{"formula": "In2AlGaP3As", "sg": "Cm, #8", "xc": "r²SCAN", "volume [Å³ per atom]": 23.5}
{"formula": "cesium silver antimony chloride double perovskite", "lab value": "volume = 30.32 Å³/atom (213 K, diffraction)", "xc": "GGA-PBEsol", "volume [Å³ per atom]": 29.6}
{"formula": "gallium antimonide", "xc": "PET-MAD-S 1.6+D3(BJ) (machine-learned potential)", "volume [Å³ per atom]": 28.4}
{"formula": "La2PtAu", "sg": "Amm2, #38", "xc": "optB88-vdW", "volume [Å³ per atom]": 26.5}
{"formula": "AgCu2Al3", "sg": "P2/m, #10", "xc": "EAM (force field)", "remark": "doubtful: it relaxed to a cell whose proportions differ from the given one's by over 8%", "volume [Å³ per atom]": 15.3}
{"formula": "chalcopyrite magnesium germanium arsenide", "xc": "r²SCAN", "volume [Å³ per atom]": 24.7}
{"formula": "Zn5Se4Te", "sg": "I-4m2, #119", "xc": "MACE-MPA-0 (machine-learned potential)", "volume [Å³ per atom]": 24.9}
{"formula": "AlInN2", "sg": "R-3m", "xc": "GGA-PBE", "volume [Å³ per atom]": 10.8}
{"formula": "quartz (silica)", "sg": "P3221, #154", "lab value": "volume = 12.62 Å³/atom (diffraction)", "xc": "MACE-MPA-0+D3(BJ) (machine-learned potential)", "volume [Å³ per atom]": 12.6}
{"formula": "Fe3Ni2", "sg": "I4/mmm, #139", "xc": "EAM (force field)", "volume [Å³ per atom]": 11.4}
{"formula": "Co2Ni2Cu", "sg": "R-3m, #166", "xc": "GGA-PBEsol", "volume [Å³ per atom]": 10.6}
{"formula": "W3Mo2", "sg": "Fmmm, #69", "xc": "GGA-PBE", "volume [Å³ per atom]": 16.0}
{"formula": "zincblende SnSi", "xc": "GFN1-xTB (tight binding)", "volume [Å³ per atom]": 27.4}
{"formula": "gamma-Nb4N3", "xc": "GGA-PBEsol", "volume [Å³ per atom]": 11.6}
{"formula": "Pt4Tl2Bi3I3", "sg": "Cm, #8", "xc": "PET-MAD-S 1.6+D3(BJ) (machine-learned potential)", "volume [Å³ per atom]": 28.4}
{"formula": "MgCdCaO3", "sg": "C2/m", "xc": "r²SCAN", "volume [Å³ per atom]": 14.2}
{"formula": "Ge4SnSiN8", "sg": "R3m, #160", "xc": "PET-MAD-S 1.6 (machine-learned potential)", "volume [Å³ per atom]": 10.2}
{"formula": "orthorhombic TaNi3", "lab value": "volume = 12.22 Å³/atom (diffraction)", "xc": "GGA-PBE", "volume [Å³ per atom]": 12.4}
{"formula": "LiAg2", "sg": "P-3m1", "xc": "GGA-PBE", "volume [Å³ per atom]": 16.9}
{"formula": "Ag3Br2I", "sg": "I4/mmm", "xc": "PET-MAD-S 1.6 (machine-learned potential)", "volume [Å³ per atom]": 26.0}
{"formula": "Bi2IBr", "sg": "C2/m, #12", "xc": "r2SCAN+D3(BJ)", "volume [Å³ per atom]": 38.5}
{"formula": "hexagonal lanthanum oxide", "lab value": "La2O3 (Ia-3): volume = 18.62 Å³/atom (diffraction)", "xc": "r2SCAN+D3(BJ)-ATM", "volume [Å³ per atom]": 16.3}
{"formula": "rocksalt niobium carbide", "sg": "Fm-3m, #225", "lab value": "volume = 11.16 Å³/atom (diffraction)", "xc": "GGA-PBEsol", "volume [Å³ per atom]": 11.0}
{"formula": "lutetium tantalate", "sg": "P2/c, #13", "lab value": "volume = 11.92 Å³/atom (diffraction)", "xc": "GGA-PBE", "volume [Å³ per atom]": 12.6}
{"formula": "InSiGeNbO8", "sg": "I-4m2, #119", "xc": "GGA-PBEsol", "volume [Å³ per atom]": 11.0}
{"formula": "Na6AsPSe8", "sg": "P-4", "xc": "GGA-PBE", "volume [Å³ per atom]": 25.5}
{"formula": "Hf7TiC5", "sg": "Cm, #8", "xc": "GGA-PBEsol", "volume [Å³ per atom]": 14.6}
{"formula": "TaWC2", "sg": "Pmm2", "xc": "MACE-MPA-0 (machine-learned potential)", "volume [Å³ per atom]": 10.8}
{"formula": "CoFe", "sg": "Cmmm, #65", "lab value": "CoFe (Pm-3m): volume = 11.66 Å³/atom (diffraction)", "xc": "MEAM (force field)", "volume [Å³ per atom]": 11.4}
{"formula": "aluminum antimonide", "lab value": "volume = 28.86 Å³/atom (diffraction)", "xc": "MACE-MPA-0+D3(BJ) (machine-learned potential)", "volume [Å³ per atom]": 28.9}
{"formula": "CaZn2P2", "sg": "P-3m1", "lab value": "volume = 19.31 Å³/atom (diffraction)", "xc": "r²SCAN", "volume [Å³ per atom]": 19.0}
{"formula": "cubic cesium lead bromide", "sg": "Pm-3m, #221", "lab value": "volume = 40.45 Å³/atom (diffraction)", "xc": "vdW-DF-C09", "volume [Å³ per atom]": 39.5}